Q: What does PBEsol give for orthorhombic MoCr$_5$AlGa intermetallic (space group Pmm2, no. 25) ((001) plane strained biaxially by +2.4%)?
A: The volume is 13 Å³/atom.

Q: What does PBEsol give for orthorhombic ordered Ba$_{0.75}$Sr$_{0.25}$NiO$_2$ (space group Imm2, no. 44) (+0.5% strain applied along the [001] axis)?
A: The calculated smallest direct gap is 0.330 eV.

Q: What does SevenNet-0 (machine-learned potential) give for hexagonal Nb$_2$Co$_3$Ge (niobium cobalt germanide) (space group P6$_3$/mmc, no. 194)?
A: The volume is 13 Å³/atom.

Task: estimate the MACE-MPA-0 (machine-learned potential) result for cubic Ta$_2$MoRe intermetallic (space group Fm$\bar{3}$m, no. 225).
Answer: longitudinal speed of sound in a polycrystal 5.589 km/s, transverse speed of sound in a polycrystal 2.875 km/s and elastic Debye temperature 375.3 K

Q: What does HSE06 give for Au6ZnGa (space group P-6m2) (remark: doubtful: it includes the strain energy of another functional's geometry)?
A: The formation energy is -0.1 eV/atom.

Task: estimate the r²SCAN+SOC result for tetragonal TaCo$_2$Ga intermetallic (space group P4/mmm, no. 123).
Answer: density of states within about 0.2 eV of the Fermi level 0.384 states/eV per atom, largest spin moment on one atom 1.151 μB and largest orbital moment on one atom, in size 0.042 μB

Q: What does HSEsol give for monoclinic PAs$_3$Te$_6$ (space group P2$_1$/m, no. 11)?
A: The calculated band gap is 0.3 eV.

Q: What does WC give for CdInSbSe (space group R3m)?
A: The elastic constant C44 is 15.43 GPa, the Poisson's ratio (Hill average) is 0.333, the longitudinal speed of sound in a polycrystal is 3.548 km/s, the transverse speed of sound in a polycrystal is 1.776 km/s and the elastic Debye temperature is 187.0 K.

Q: What does HSE06 give for hexagonal Y$_2$Cu$_2$Se (yttrium copper selenide) (space group P$\bar{6}$m2, no. 187) (fixed Y$_2$Cu$_2$Te cell)?
A: The density of states within about 0.2 eV of the Fermi level is 0.417 states/eV per atom.

Task: estimate the r²SCAN+D3(BJ) result for rhombohedral SiCl$_3$ (space group R$\bar{3}$, no. 148) ((0001) plane strained biaxially by -2.4%).
Answer: electron effective mass 1.34 m_e

Task: estimate the r²SCAN+D3(BJ) result for trigonal In$_6$Se$_5$S (space group P3m1, no. 156).
Answer: hole mass (harmonic mean over directions) 0.235 m_e, shear modulus (Hill average) 15.43 GPa, Young's modulus (Hill average) 38.98 GPa, elastic constant C11 72.47 GPa and elastic constant C12 23.72 GPa

Task: estimate the WC result for ilmenite-type MgGeO3 (space group R-3).
Answer: calculated smallest direct gap 4.235 eV
Experimentally, MgGeO3 (Pbca) has an optical gap of 5.68 eV (polycrystal, 295 K, diffuse reflectance).

Task: estimate the vdW-DF-cx result for Ag2O (space group R-3m).
Answer: density of states within about 0.2 eV of the Fermi level 0.702 states/eV per atom

Q: What does r²SCAN give for hexagonal ScMo$_2$B$_6$ (scandium molybdenum boride) (space group P6/mmm, no. 191)?
A: The bulk modulus is 274 GPa.

Task: estimate the r²SCAN result for cubic IrSi$_2$ (iridium silicide) (space group Fm$\bar{3}$m, no. 225).
Answer: elastic constant C44 38.00 GPa, Poisson's ratio (Hill average) 0.439, longitudinal speed of sound in a polycrystal 5.088 km/s, transverse speed of sound in a polycrystal 1.672 km/s and elastic Debye temperature 228.4 K

Q: What does r²SCAN give for tetragonal Ti$_2$Ir$_3$Ni$_2$Al$_3$ intermetallic (space group P4mm, no. 99)?
A: The formation energy is -0.9 eV/atom.

Task: estimate the PBEsol result for cubic FeIrPtGa intermetallic (space group F$\bar{4}$3m, no. 216).
Answer: density of states within about 0.2 eV of the Fermi level 1.060 states/eV per atom, mean Fermi velocity 2.216 10⁵ m/s, spin polarisation near the Fermi level -68.82 % and largest spin moment on one atom 3.030 μB

Task: estimate the r²SCAN result for MgMoF6 (space group Fm-3m).
Answer: magnetic moment 0.2 μB/atom

Q: What does MVS give for hexagonal CoPd$_5$ intermetallic (space group P$\bar{6}$m2, no. 187) (+1.6% biaxial (0001) strain at constant perpendicular cell length)?
A: The density of states within about 0.2 eV of the Fermi level is 1.153 states/eV per atom, the spin polarisation near the Fermi level is -73.39 % and the largest spin moment on one atom is 2.270 μB.

Task: estimate the PBEsol result for MgCu2HfTe4 (space group I-42m).
Answer: formation energy -0.4 eV/atom

Task: estimate the PBEsol result for Sc6O (space group P-31m) (-2.4% biaxial strain in the (0001) plane).
Answer: volume 19 Å³/atom

Q: What does HSE06 give for tetragonal MnPtAg$_2$ intermetallic (space group P4/mmm, no. 123) (P = 2.5 GPa)?
A: The calculated band gap is 0.0 eV.

Q: What does optB88-vdW give for monoclinic HfSnS$_2$Se$_2$ (space group Cm, no. 8) (remark: doubtful: it includes the strain energy of another functional's geometry)?
A: The formation energy is -1.0 eV/atom.

Q: What does r²SCAN give for tetragonal IrCu$_2$Ni intermetallic (space group I4/mmm, no. 139)?
A: The magnetic moment is 0.3 μB/atom.

Task: estimate the r²SCAN result for monoclinic CaTiCl$_5$ (calcium titanium chloride) (space group C2/c, no. 15).
Answer: lattice constant a 11.13 Å, lattice constant b 7.954 Å, lattice constant c 9.360 Å, density 2.342 g/cm³, mean distance to the nearest neighbour 2.450 Å and β of the conventional cell 114.9 °

Q: What does rMS-RPBEl give for tetragonal Ti$_4$RuAu intermetallic (space group P4/mmm, no. 123)?
A: The formation energy is -0.5 eV/atom.

Task: estimate the PBEsol result for cubic Pt$_7$Ge (platinum germanide) (space group Fm$\bar{3}$m, no. 225) (-2% strain applied along the [110] axis).
Answer: volume 15 Å³/atom

Task: estimate the SCAN+rVV10 result for β-lead dioxide (space group P4$_2$/mnm, no. 136) ((110) plane strained biaxially by +0.5%).
Answer: volume 14 Å³/atom
As measured, unstrained PbO2 (P42/mnm) has a volume of 13.88 Å³/atom (diffraction).

Q: What does HSE06 give for Ni5Al3 (space group P3m1)?
A: The density of states within about 0.2 eV of the Fermi level is 0.375 states/eV per atom, the spin polarisation near the Fermi level is -23.91 % and the largest spin moment on one atom is 1.104 μB.

Q: What does PBEsol give for hexagonal Hf$_6$CoGa$_2$ intermetallic (space group P$\bar{6}$2m, no. 189) (P = 4 GPa)?
A: The density of states within about 0.2 eV of the Fermi level is 1.061 states/eV per atom.

Task: estimate the HSE06 result for tetragonal CoNi$_2$Ga intermetallic (space group P4/mmm, no. 123).
Answer: magnetic moment 0.7 μB/atom

Task: estimate the PET-OMAD-S (machine-learned potential) result for Ag7Cu (space group C2/m).
Answer: volume 16 Å³/atom